| Formula | Space group | measured | Theory | Result |
|---|---|---|---|---|
| Cl8 Na3 Os1 | C222, No. 21 | - | r2SCAN+rVV10 | energy above hull (E_hull) 96 meV/atom; E_coh per atom 3.20 eV atom⁻¹; density 2.85 g/cm³; formation energy with SOC -1.328 eV atom⁻¹ |
| Ba4 Ca1 O12 Sn3 | Im-3m, No. 229 | - | r2SCAN | saturation magnetization 0.078 T; spin polarization P at the Fermi energy -99 % |
| Al1 Ga4 Ir1 Y1 | P4/mmm, No. 123 | - | r2SCAN | absorptive part of the interband relative permittivity at 0.5 eV 37; absorptive part of the interband relative permittivity at 0.75 eV 38; absorptive part of the interband relative permittivity at 1 eV 34; absorptive part of the interband relative permittivity at 1.25 eV 25; absorptive part of the interband relative permittivity at 1.5 eV 21; absorptive part of the interband relative permittivity at 2 eV 20 |
| Al1 Co1 La1 | Pbcm, No. 57 | - | r2SCAN | cell volume per atom 20.0 A^3/atom |
| ε-Fe5Al8 | - | - | r2SCAN | largest on-site spin moment (sphere-integrated) 2.39 μB; relative energy of the lowest-lying non-altermagnetic spin structure (lowest altermagnet taken as zero) -130 meV per magnetic atom |
| CuCoCrO4 | P4122 | - | r2SCAN+U | EFG tensor eigenvalue Vzz for Cu -1.73 ×10²¹ V/m²; EFG asymmetry parameter η at the Cu site 0.57; Cu quadrupolar coupling constant CQ (absolute value) 9.22 MHz; highest NQR transition frequency for Cu 4.85 MHz; EFG tensor eigenvalue Vzz for Co 0.52 ×10²¹ V/m²; EFG asymmetry parameter η at the Co site 0.90 |
| Al9 Au4 La11 | Cmmm, No. 65 | - | r2SCAN | La-5d N(EF) per eV per La atom 0.70; La-4f N(EF) per eV per La atom 0.093; Au-5d N(EF) per eV per Au atom 0.066; Al-3p N(EF) per eV per Al atom 0.33 |
| In1 La2 O6 Rb3 | C2/m, No. 12 | - | r2SCAN | cell volume per atom 18.3 A^3/atom |
| B2 Co1 Eu2 O6 | C2/m, No. 12 | - | r2SCAN+U | site-resolved magnetic moment (Eu) 6.65 μB; site-resolved magnetic moment (Co) -2.38 μB |
| Ba2 Br3 Cl1 | P-4m2, No. 115 | - | r2SCAN+rVV10 | enthalpy of formation -2.64 eV atom⁻¹ |
| Cd1 Rb4 Sb2 | R-3m, No. 166 | - | r2SCAN+rVV10 | number of electrons in occupied 4p states per Rb atom 6.0; rubidium 4p band centre (filled states only, valence band top at zero) -11.90 eV; number of electrons in occupied 4d states per Cd atom 10; cadmium 4d band centre (filled states only, valence band top at zero) -8.61 eV; number of electrons in occupied 5s states per Sb atom 1.8; antimony 5s band centre (filled states only, valence band top at zero) -7.72 eV |
| Pt2 Sr2 Zn1 | C2/c, No. 15 | - | r2SCAN | electronic density of states N(EF) with SO coupling 0.33 per eV per atom |
| Na1 Sb1 | P2_1/c, No. 14 | - | r2SCAN+rVV10 | average partial charge on sodium by Bader partitioning 0.82 e; average partial charge on antimony by Bader partitioning -0.82 e |
| Al1 La2 Ni1 O6 | C2/m, No. 12 | - | r2SCAN+U shifted to the HSE06 gap | n(589 nm) at 57° from c 2.38; index of refraction for b-polarized light (589 nm) 2.57; refractive index at 589 nm in a direction 23° from the a axis 2.72 |
| Ru1 Ta3 | Pm-3n, No. 223 | - | r2SCAN | absorptive part of the interband relative permittivity at 3 eV 22; absorptive part of the interband relative permittivity at 5 eV 8.8 |
| Ag2 Sr1 Y2 | P4/mbm, No. 127 | - | r2SCAN | EFG tensor eigenvalue Vzz for Sr 5.87 ×10²¹ V/m²; EFG asymmetry parameter η at the Sr site 0.00; Sr quadrupolar coupling constant CQ (absolute value) 43.3 MHz; highest NQR transition frequency for Sr 7.22 MHz; EFG tensor eigenvalue Vzz for Y 6.38 ×10²¹ V/m²; EFG asymmetry parameter η at the Y site 0.28 |
| CsNaRuBr6 | C2 | - | r2SCAN+rVV10 | energy above hull (E_hull) 93 meV/atom; E_coh per atom 2.95 eV atom⁻¹; density 3.69 g/cm³ |
| Cd1 Ga2 Li8 | R-3m, No. 166 | - | r2SCAN | reflectance at a wavelength of 450 nm 22 %; reflectance at a wavelength of 550 nm 83 %; reflectance at a wavelength of 633 nm 85 %; reflectance at a wavelength of 650 nm 85 % |
| CaMnB2O5 | P21/c | - | r2SCAN+U | largest on-site spin moment (sphere-integrated) 4.25 μB; splitting between spin-up and spin-down bands averaged over the top 1 eV of filled states 0.005 eV; mean spin-splitting energy over the first 1 eV of the unoccupied bands 0.007 eV; relative energy of the lowest-lying non-altermagnetic spin structure (lowest altermagnet taken as zero) 0.2 meV per magnetic atom |
| Ba2 La1 Nb1 O6 | I4/m, No. 87 | - | r2SCAN | EFG tensor eigenvalue Vzz for Ba -10.9 ×10²¹ V/m²; EFG asymmetry parameter η at the Ba site 0.00; Ba quadrupolar coupling constant CQ (absolute value) 62.4 MHz; highest NQR transition frequency for Ba 31.2 MHz; EFG tensor eigenvalue Vzz for La -0.68 ×10²¹ V/m²; EFG asymmetry parameter η at the La site 0.00 |
| Tl3Bi3NpS8 | R-3m | - | r2SCAN+rVV10 | total magnetic moment per atom 0.00 μB/atom |
| Ag1 Au3 Sr2 Zn4 | P-4m2, No. 115 | - | r2SCAN | energy width ΔE of the hyperbolic window 0.00 eV; average interband contribution to Im(ε) in the 800–2500 nm range 42 |
| NaNi4(CO3)3(OH)3·3H2O | P6_3, No. 173 | - | r2SCAN+U+rVV10 | EFG tensor eigenvalue Vzz for Na -0.47 ×10²¹ V/m²; EFG asymmetry parameter η at the Na site 0.00; Na quadrupolar coupling constant CQ (absolute value) 1.19 MHz; highest NQR transition frequency for Na 0.596 MHz; EFG tensor eigenvalue Vzz for C 2.79 ×10²¹ V/m²; EFG asymmetry parameter η at the C site 0.18 |
| Al1 Bi4 Cs6 K3 | P6_3/mmc, No. 194 | - | r2SCAN+rVV10 | Bader volume averaged over Cs sites 42.9 Å³; Bader volume averaged over K sites 24.9 Å³; Bader volume averaged over Al sites 19.4 Å³; Bader volume averaged over Bi sites 67.3 Å³ |
| Ba2MgNbO6 | Fm-3m | - | r2SCAN | unscreened Drude plasma energy 1.81 eV; lowest-energy plasmon 1.19 eV; width of the transparent window on the high-energy side of the plasmon 3.25 eV; solar absorptance of an opaque sample 82 %; visible transmittance T_vis at a film thickness of 10 nm 97 %; average interband contribution to Im(ε) in the 800–2500 nm range 2.0 |
| β-BIBO | - | BiB3O6 (C2): band gap = 4.55 eV (single crystal) | HSE06 | calculated bandgap 5.44 eV |
| O7 Rb2 Sc4 | P-31m, No. 162 | - | r2SCAN | Bader volume averaged over Rb sites 22.2 Å³; Bader volume averaged over Sc sites 9.1 Å³; Bader volume averaged over O sites 15.6 Å³ |
| Pt1 Rh1 V1 W1 | Pmmm, No. 47 | - | r2SCAN | unscreened Drude plasma energy 6.15 eV; smallest principal value of unscreened ħω_p 6.08 eV; solar absorptance of an opaque sample 36 %; visible transmittance T_vis at a film thickness of 10 nm 11 %; energy width ΔE of the hyperbolic window 0.00 eV; average interband contribution to Im(ε) in the 800–2500 nm range 31 |
| Ba1 Ga3 Pd5 | Cmcm, No. 63 | - | r2SCAN | unscreened Drude plasma energy 3.63 eV; smallest principal value of unscreened ħω_p 3.09 eV; Q_LSP (−ε′/ε″) at 633 nm 0.40; solar absorptance of an opaque sample 37 %; visible transmittance T_vis at a film thickness of 10 nm 29 %; energy width ΔE of the hyperbolic window 0.00 eV |
| Co4 Ga1 Ge1 Ti2 | R-3m, No. 166 | - | r2SCAN | EFG tensor eigenvalue Vzz for Ti 0.03 ×10²¹ V/m²; EFG tensor eigenvalue Vzz for Ga 0.10 ×10²¹ V/m²; EFG asymmetry parameter η at the Ga site 0.00; Ga quadrupolar coupling constant CQ (absolute value) 0.418 MHz; highest NQR transition frequency for Ga 0.209 MHz; EFG tensor eigenvalue Vzz for Ge -0.35 ×10²¹ V/m² |
| Al5 Rh4 Zr1 | P4/mmm, No. 123 | - | r2SCAN | absorptive part of the interband relative permittivity at 3 eV 11; absorptive part of the interband relative permittivity at 5 eV 6.6 |
| Ca3 O7 Ti2 | Cmcm, No. 63 | - | r2SCAN | number of electrons in occupied 3d states per Ti atom 2.0; titanium 3d band centre (filled states only, valence band top at zero) -3.08 eV; number of electrons in occupied 2p states per O atom 5.1; oxygen 2p band centre (filled states only, valence band top at zero) -1.89 eV |